Simulation summary

KAgCdS2 in P2/c | PET-MAD-S 1.6+D3(BJ) (machine-learned potential) | G_VRH 9.78 GPa | E_VRH 25.75 GPa | highest phonon frequency at q = 0 for the cell used in the calculation 339.2 1/cm | Poisson's ratio (Hill) 0.317 | longitudinal acoustic velocity (polycrystalline average) 2.942 km/s | polycrystalline shear wave velocity 1.524 km/s
VSe2 in R3m, at p = 3 GPa | PBEsol+DMFT | maximum long-time d-shell magnetic moment in the paramagnetic phase 0.541 Bohr magnetons | maximum instantaneous local moment of a d shell 1.865 Bohr magnetons | mass enhancement m*/m 1.553
TiTaGe2As2 in P4mm | r²SCAN | atomic volume 16.7 A^3/atom
Ti2CCl2 MXene | r2SCAN+D3(BJ) | computed band gap 0.00 eV
MgNi2In in P4/mmm | GGA-PBEsol | electronic density of states near the Fermi level (within about 0.2 eV) 0.593 states/eV per atom | ⟨vF⟩ 4.931 10⁵ m/s | G_VRH 43.19 GPa | E_VRH 115.8 GPa | direction-averaged ωp 6.096 eV | in-plane Drude plasma frequency 5.910 eV
chalcopyrite AgGaS2 in I-42d | HSE | computed band gap 2.25 eV; vs experiment: band gap 2.55 eV (chalcopyrite)
Mg2SnGeN4 in I-4 | r²SCAN | atomic volume 12.8 A^3/atom
Al2AsSb in I-42d, ε_biax = -1.2% in the (001) plane | GGA-PBEsol (remark: without LO-TO splitting) | highest optical phonon frequency at Γ 365 1/cm
BaPbCl4 in P4/mmm | DFT-LDA | G_VRH 13.69 GPa | E_VRH 37.25 GPa | c11 63.06 GPa | c12 39.41 GPa | c13 30.38 GPa
MgZn4Se3Te2 in R3m, ε_biax = +2% in the (0001) plane | r²SCAN | atomic volume 26.6 A^3/atom
β-BeO | AM05 | atomic volume 7.2 A^3/atom; vs experiment: volume 6.97 Å³/atom (diffraction)
MgZn4Te5 in R-3m | mBEEF (remark: doubtful: it includes the strain energy of another functional's geometry) | formation energy per atom -0.27 eV/atom